DFT results

compound, space group, case, observed, functional, remark, result
ordered Cd₀.₇₅Hg₀.₂₅Te, Cm, "(010) surface plane, 9.2 Å thick film", -, LDA, -, electron affinity 3.92 eV
LaIrSi₃, I4mm, "neutral vacancy on the silicon sublattice (VSi) (4-fold site), supercell size: 25 atoms", -, r2SCAN, -, density of states within about 0.4 eV of the Fermi level 0.334 states/eV per atom
SrAs₂O₆, P3̄1m, "(112̄0) surface plane, 9.8 Å thick film", -, PBEsol, -, computed smallest direct gap 2.697 eV
Mo₃ReS₈, Pm, "sheet, 2L", -, PBE, -, density of states within about 0.2 eV of the Fermi level 0.451 states/eV per atom
permingeatite (Cu₃SbSe₄), -, "palladium substituting for copper (PdCu) (site 1 of 2), substituted fraction x = 1/12", -, PBEsol, -, lattice constant a 5.636 Å; lattice constant c 11.26 Å; mean distance from the doped site to its 4 nearest neighbours 2.440 Å; change in volume per atom 0.626 %
ordered In₀.₈Ga₀.₂As₀.₄Sb₀.₆, Cm, "neutral vacancy on the indium sublattice (VIn) (next to 1 As and 3 Sb), supercell size: 30 atoms", -, r2SCAN, "doubtful: the moment doesn't fit the electron count, so bands are partly filled on this k-mesh", net spin moment of the cell 0.583 μB; largest spin moment on one atom 0.116 μB
wurtzite CdSe, -, -, band gap 1.7 eV (300 K), HSEsol, -, computed band gap 1.60 eV
cubic RbCdCl₃, Pm3̄m, -, RbCdCl3 (Pnma): volume 26.90 Å³/atom (diffraction), PBE, -, volume 29.3 Å³/atom
ordered Si₀.₅Ge₀.₂₅Sn₀.₂₅, P3m1, "(112̄0) surface plane, film thickness: 8.2 Å, termination: H", -, r2SCAN, -, electron affinity 3.28 eV
Rh₂O₃, R3̄c, "(0001) surface plane, 18.7 Å thick film", "bulk Rh2O3 (corundum, R-3c): optical gap 1.22 eV (298 K, indirect, reflectance)", r2SCAN+D3(BJ), -, computed band gap 0.73 eV
Mg₆Al₂ScGaO₁₂, Pm, -, -, PBEsol, -, density 3.420 g/cm³; mean distance to the nearest neighbour 1.946 Å; lattice constant a 5.588 Å; lattice constant b 3.219 Å; lattice constant c 13.80 Å; β of the conventional cell 97.79 °
ordered Cd₀.₂₅Zn₀.₇₅S₀.₂₅Se₀.₇₅, R3m, "neutral interstitial lithium (Liᵢ), supercell size: 32 atoms", -, LDA, -, computed widest gap near the Fermi level 1.133 eV; computed gap between filled and empty levels 0.000 eV